Simulation summary

Compound & Space group & Case & Theory & Remark & Electron effective mass [m_e] & experimental value \\
\hline
Ga₂Al₃PAs₄ & I4̄m2 & - & PBEsol & - & 0.14 & - \\
Pb₂HfZrO₆ & R3m & - & PBEsol & - & 0.35 & - \\
Y₂Sc₃In₃N₈ & Pmm2 & - & PBE & - & 0.27 & - \\
InGa₅Se₄S₂ & Cm & - & PBE+D3(BJ) & - & 0.13 & - \\
InGaScAlO₆ & Cm & - & PBEsol & - & 0.36 & - \\
Ge4SSe3 & Pm & - & LDA & doubtful & 0.23 & - \\
tetragonal SrTiO₃ & I4/mcm & - & r2SCAN & - & 0.63 & electron mass 1.5 m_e (single crystal, quantum oscillations) \\
Li₂TaNbO₆ & Fm3̄m & - & MS2 & - & 0.42 & - \\
PtS₂ & P3̄m1 & 2D sheet, 2 layers & PBEsol & - & 0.37 & - \\
Na₃BaSr₂P₃ & Amm2 & - & PBE+D3 & - & 0.16 & - \\
GeSn₃Si₂N₈ & Pm & - & GLLB-SC & - & 0.27 & - \\
TaNb3N4 & C2 & - & r2SCAN & doubtful & 0.56 & - \\